BEEF-vdW gives Ga2Pt4CaSr3 (space group C2, #5) a density of states within about 0.4 eV of the Fermi level of 0.464 states/eV per atom and an energy of mixing from Ca2Pt2Ga and Sr2Pt2Ga in the Immm structure of 6.872 meV/atom. r²SCAN+rVV10 predicts that PdNi3V2 (space group Pmm2, #25) has a density of states within about 0.4 eV of the Fermi level of 0.819 states/eV per atom. optB88-vdW predicts that BaCaZn2Ge2 (space group Imm2) has a density of states within about 0.4 eV of the Fermi level of 0.289 states/eV per atom. r2SCAN gives Al2V3Ti3C4 (space group P-3m1, #164) a density of states within about 0.4 eV of the Fermi level of 0.393 states/eV per atom. vdW-DF-cx gives Nb3WO8 (space group Pm-3m) (+2.4% uniaxial strain along [111], other dimensions held) a density of states within about 0.4 eV of the Fermi level of 1.096 states/eV per atom, an energy relative to the unstrained cell of 5.868 meV/atom and a uniaxial stress, positive in tension of 8.290 GPa. PBEsol gives Zn4Ca3BaGe4 (space group C2/m, #12) a density of states within about 0.4 eV of the Fermi level of 0.257 states/eV per atom. PBEsol predicts that Zn2AuZr3 (space group P4/mmm, #123) has a density of states within about 0.4 eV of the Fermi level of 0.800 states/eV per atom and a highest zone-centre vibration of the computed cell of 246.6 cm⁻¹. LDA gives PbRh4Mg4Si3 (space group I4mm, #107) a density of states within about 0.4 eV of the Fermi level of 0.438 states/eV per atom. rVV10 gives Cr2VS6 (space group P-31m, #162) a density of states within about 0.4 eV of the Fermi level of 0.657 states/eV per atom, a spin polarisation near the Fermi level of 71.38 %, a highest zone-centre vibration of the computed cell of 331.3 cm⁻¹ and a largest spin moment on one atom of 2.352 μB. N12 gives MoTa8W3 (space group Immm, #71) a density of states within about 0.4 eV of the Fermi level of 0.954 states/eV per atom. PBEsol+D3(BJ) predicts that η-Sn4Au (space group Ccce, #68) has a density of states within about 0.4 eV of the Fermi level of 0.445 states/eV per atom. optB88-vdW predicts that Au2CaSi2 (space group Fmmm, #69) has a density of states within about 0.4 eV of the Fermi level of 0.292 states/eV per atom. LDA gives Ir3Cr (space group Pm-3m, #221) a density of states within about 0.4 eV of the Fermi level of 0.832 states/eV per atom, a spin polarisation near the Fermi level of 31.55 % and a largest spin moment on one atom of 1.394 μB. PBEsol predicts that ScLu3B8 (space group P6/mmm, #191) (under biaxial strain of +1% in the (11-20) plane) has a density of states within about 0.4 eV of the Fermi level of 0.293 states/eV per atom, an energy relative to the unstrained cell of 3.136 meV/atom and a mean in-plane stress, positive in tension of 4.632 GPa. MGGAC predicts that PbSn2Si (space group C2/m, #12) has a density of states within about 0.4 eV of the Fermi level of 0.135 states/eV per atom. PBEsol gives TaB2 (space group P63/mmc, #194) a density of states within about 0.4 eV of the Fermi level of 0.107 states/eV per atom, a shear modulus (Hill average) of 243.4 GPa, a Young's modulus (Hill average) of 573.5 GPa, an elastic constant C11 of 582.6 GPa, an elastic constant C12 of 131.6 GPa and an elastic constant C13 of 146.5 GPa. Experimentally, TaB2 (P6/mmm) has a shear modulus of 228 GPa (powder) and a Young's modulus of 551 GPa.